Calculated properties

NbTaCaBaO6 (space group F-43m), +3% uniaxial deformation along [001] / HISS+SOC / atomic volume: 13.3 Å³ per atom
Ti7Sb (space group I4/mmm) / DFT-r2SCAN / atomic volume: 17.7 Å³ per atom
beta-GaSe (space group P63/mmc), +0.5% uniaxial strain along [0001] / r2SCAN+D3(BJ) / atomic volume: 24.6 Å³ per atom; vs experimental value: unstrained GaSe (P63/mmc): volume = 24.13 Å³/atom (diffraction)
Al3Co4Ni2 (space group P-3m1) / EAM (force field) / atomic volume: 12.4 Å³ per atom
NbW2Mo4 (space group C2/m), at 12 GPa / SOGGA / atomic volume: 15.0 Å³ per atom
C10H8N2S (space group P-1), pressurized to 1.5 GPa / HSE06+D3(BJ) / atomic volume: 9.2 Å³ per atom; vs experimental value: C10H8N2S (P-1) at ambient pressure: volume = 10.49 Å³/atom (120 K, diffraction)
CdAg2SiS3Te (space group Cm), biaxially strained by +0.8% in the (001) plane / DFT-HSE06 / atomic volume: 24.6 Å³ per atom
Ti6RhPd (space group Pm-3) / DFT (LDA) / atomic volume: 14.9 Å³ per atom
Sc4S3 (space group R-3m) / rev-vdW-DF2 / atomic volume: 18.7 Å³ per atom
PbMoF6 (space group Fm-3m) / DFT-r2SCAN / atomic volume: 21.4 Å³ per atom
Ta2BaS6 (space group C2/m), biaxially strained by -1% in the (100) plane / PET-OMat-S (machine-learned potential) / atomic volume: 27.3 Å³ per atom
Ga2Ni5Mn (space group I4/mmm) / DFT-PBEsol (remark: not the ground state) / atomic volume: 11.4 Å³ per atom
CoCa2PO6 (space group Fm-3m) / DFT-r2SCAN / atomic volume: 9.9 Å³ per atom
Re3Ir (space group Pm-3m), +1% biaxial strain in the (001) plane / DFT-HSE06 / atomic volume: 14.4 Å³ per atom
Zr2GeAs3 (space group P-4m2) / PET-MAD-S 1.6 (machine-learned potential) / atomic volume: 19.2 Å³ per atom
C4H20B4Cl2P2O6 (space group P-1) / r2SCAN+D3(BJ) / atomic volume: 9.9 Å³ per atom